Q: What does PBEsol give for AlCu (space group Pmmn)?
A: The volume per atom is 13.2 Å3/atom.
Experimentally, AlCu (C2/m) has a volume of 14.03 Å³/atom (diffraction).

Q: What does LDA give for tetragonal AlBP2 (space group P-4m2) (-2.25% biaxial strain in the (110) plane)?
A: The volume per atom is 15.0 Å3/atom.

Task: estimate the PET-OMAD-S (machine-learned potential) result for zinc-blende magnesium telluride.
Answer: volume per atom 33.4 Å3/atom
In the lab, MgTe (P63mc) shows a volume of 32.42 Å³/atom (diffraction).

Q: What does PBE give for NiAs-type SnCu (space group P63/mmc) (+1.2% biaxial strain in the (0001) plane)?
A: The volume per atom is 20.2 Å3/atom.
When unstrained SnCu (P63/mmc) is measured, the volume is 19.33 Å³/atom (diffraction).

Task: estimate the LDA result for D022 niobium trialuminide.
Answer: volume per atom 15.3 Å3/atom

Task: estimate the PBE result for tetragonal WTaCuAl5 (space group P4/mmm).
Answer: volume per atom 15.3 Å3/atom

Task: estimate the PET-OMAD-S (machine-learned potential) result for scheelite-type PWO (space group I41/a).
Answer: volume per atom 14.8 Å3/atom
When it is measured, the volume is 14.99 Å³/atom (290 K, diffraction).

Q: What does r2SCAN give for 1T-palladium ditelluride (at 1 GPa)?
A: The volume per atom is 24.6 Å3/atom.
In the lab, PdTe2 (P-3m1) at ambient pressure shows a volume of 23.90 Å³/atom (113 K, diffraction).

Task: estimate the PET-MAD-S 1.6+D3(BJ) (machine-learned potential) result for villiaumite (sodium fluoride) (+0.5% biaxial strain in the (001) plane).
Answer: volume per atom 12.0 Å3/atom
In experiments on unstrained NaF (Fm-3m), the volume is 12.49 Å³/atom (341 K, diffraction).

Task: estimate the r2SCAN result for rock-salt magnesium sulfide (+3% uniaxial strain along [110]).
Answer: volume per atom 17.8 Å3/atom
Experiment gives unstrained MgS (Fm-3m) a volume of 17.61 Å³/atom (diffraction).

Q: What does PBEsol give for zinc-blende BeSe (space group F-43m) (at 12 GPa)?
A: The volume per atom is 15.0 Å3/atom.

Task: estimate the MACE-MPA-0 (machine-learned potential) result for w-boron nitride (space group P63mc) (at 2.5 GPa).
Answer: volume per atom 5.8 Å3/atom
In the lab, BN (F-43m) at ambient pressure shows a volume of 5.91 Å³/atom (diffraction).